Calculated properties

Compound, Symmetry, System, Functional, Remark, Result, experiment
CrVO4-type PVO4, -, "-3.6% [100] uniaxial strain, lateral dimensions fixed", DFT-PBE, not the ground state, nearest-neighbor distance averaged over all atoms 1.608 Å; minimum distance from V to its nearest neighbors 1.930 Å; first-shell V bond distance (max.) 2.070 Å, -
cubic perovskite KNbO3, -, sheared by +2.25% between the [001] and [110] axes, DFT-PBEsol, -, nearest-neighbor distance averaged over all atoms 2.152 Å; minimum distance from K to its nearest neighbors 2.794 Å; first-shell K bond distance (max.) 2.839 Å, -
ordered Ga0.75Al0.25Bi, R3m, at the lattice parameters of Ga3AlSb4, DFT-PBEsol, -, nearest-neighbor distance averaged over all atoms 2.650 Å; mean distance between the bismuth site and the 4 closest atoms 2.651 Å, -
WMoS2Te2, P-6m2, "+1.6% biaxial strain in the (0001) plane, other dimensions held", rVV10, -, nearest-neighbor distance averaged over all atoms 2.624 Å; minimum distance from W to its nearest neighbors 2.749 Å; first-shell W bond distance (max.) 2.749 Å, -
stannite-type Cu2ZnSnSe4, -, "+4.5% (001) biaxial strain, out-of-plane dimension fixed", DFT-PBE, -, nearest-neighbor distance averaged over all atoms 2.540 Å; minimum distance from Zn to its nearest neighbors 2.592 Å; first-shell Zn bond distance (max.) 2.592 Å, -
YSc4BN6, P3m1, on the lattice of YGa4BN6, DFT-PBEsol, -, nearest-neighbor distance averaged over all atoms 1.876 Å; mean distance between the scandium site and the 4 closest atoms 1.969 Å, -
YScO3, P3m1, on the lattice of LaScO3, DFT-PBEsol, -, nearest-neighbor distance averaged over all atoms 2.181 Å; mean distance between the yttrium site and the 6 closest atoms 2.361 Å, -
TiTaCo6, P4/mmm, "+3% [100] uniaxial strain, lateral dimensions fixed", DFT-PBEsol, -, nearest-neighbor distance averaged over all atoms 2.510 Å; minimum distance from Ta to its nearest neighbors 2.540 Å; first-shell Ta bond distance (max.) 2.576 Å, -
GaPO4, I-4, "+3.6% uniaxial strain along [110], other dimensions held", DFT-r2SCAN, -, nearest-neighbor distance averaged over all atoms 1.580 Å; minimum distance from P to its nearest neighbors 1.530 Å; first-shell P bond distance (max.) 1.533 Å, -
trigonal Te, P3121, "-2.25% [11-20] uniaxial strain, lateral dimensions fixed", DFT-PBEsol, -, nearest-neighbor distance averaged over all atoms 2.913 Å; minimum distance from Te to its nearest neighbors 2.911 Å; first-shell Te bond distance (max.) 2.917 Å, -
Li2CrF6, P42/mnm, "+1% [001] uniaxial strain, lateral dimensions fixed", DFT-PBEsol, -, nearest-neighbor distance averaged over all atoms 1.865 Å; minimum distance from Cr to its nearest neighbors 1.817 Å; first-shell Cr bond distance (max.) 1.839 Å, -
CsSnI2Br, P4/mmm, "+2.4% biaxial strain in the (001) plane, other dimensions held", DFT (LDA), -, nearest-neighbor distance averaged over all atoms 3.211 Å; minimum distance from Br to its nearest neighbors 2.820 Å; first-shell Br bond distance (max.) 2.820 Å, -
hexagonal Nb5Si3, -, "-3% (11-20) biaxial strain, out-of-plane dimension fixed", DFT-PBEsol, -, nearest-neighbor distance averaged over all atoms 2.540 Å; minimum distance from Nb to its nearest neighbors 2.528 Å; first-shell Nb bond distance (max.) 3.198 Å, -
WO3, P4/nmm, -, DFT-r2SCAN, doubtful, nearest-neighbor distance averaged over all atoms 1.829 Å; unit cell dimension c 3.950 Å; minimum nearest-neighbour distance for W 1.757 Å, "a = 5.303, c = 3.935 Å (diffraction)"
TaTi3Si2Ge2, Pmmm, "-4.5% (100) biaxial strain, out-of-plane dimension fixed", DFT-PBE, -, nearest-neighbor distance averaged over all atoms 2.555 Å; minimum distance from Ta to its nearest neighbors 2.602 Å; first-shell Ta bond distance (max.) 2.849 Å, -
ordered Zr0.5Hf0.5O2, P21, at the lattice parameters of ZrTiO4, DFT (LDA), -, nearest-neighbor distance averaged over all atoms 2.011 Å; mean distance between the hafnium site and the 7 closest atoms 2.076 Å, -